Calculated properties

When orthorhombic BaH2 is calculated with r²SCAN+D3, the theoretical band gap is 3.26 eV. We ran GGA-PBE on NaAlGe (P4/nmm) and found that its longitudinal speed of sound is 4.53 km/s, its transverse speed of sound is 2.57 km/s and its Debye temperature is 304 K. We ran r²SCAN+D3 on antimonselite (Sb2Se3) and found that its lattice constant a is 12.003 Å, its lattice constant b is 3.985 Å and its lattice constant c is 11.593 Å. In experiments on it, a = 11.77, b = 3.962, c = 11.62 Å (diffraction, on the paper's own axes). We ran r²SCANh on hexagonal ReB2 (P63/mmc) and found that its isotropic shear modulus is 300 GPa, its isotropic Young's modulus is 706 GPa, its isotropic Poisson's ratio is 0.178, its elastic constant C11 is 694 GPa, its elastic constant C12 is 170 GPa and its elastic constant C13 is 126 GPa. As measured, it has a shear modulus of 276 GPa (polycrystal, 300 K, resonant ultrasound spectroscopy), a Young's modulus of 642 GPa (polycrystal, 300 K, resonant ultrasound spectroscopy), a Poisson's ratio of 0.21 (hexagonal ReB2 type, 295 K, resonant ultrasound spectroscopy), a C11 of 674 GPa (hexagonal ReB2 type, 295 K, resonant ultrasound spectroscopy), a C12 of 192 GPa (hexagonal ReB2 type, 295 K, resonant ultrasound spectroscopy) and a C13 of 185 GPa (295 K, resonant ultrasound spectroscopy). We ran r²SCAN+U on perovskite GdMnO3 and found that its spin moment of Gd is 6.85 μB and its spin moment of Mn is 3.35 μB. We ran r²SCAN0 on zinc-blende GaN (F-43m) and found that its volume is 11.2 Å³ per atom. Experimentally, GaN (P63mc) has a volume of 11.52 Å³/atom (diffraction). When Cd2Re2O7 (Fd-3m) is calculated with MS2, the volume is 12.1 Å³ per atom. As measured, Cd2Re2O7 (Fd-3m) has a volume of 12.13 Å³/atom (diffraction). We ran HSEsol on CaGa2O4 (Pna21) and found that its theoretical band gap is 4.90 eV.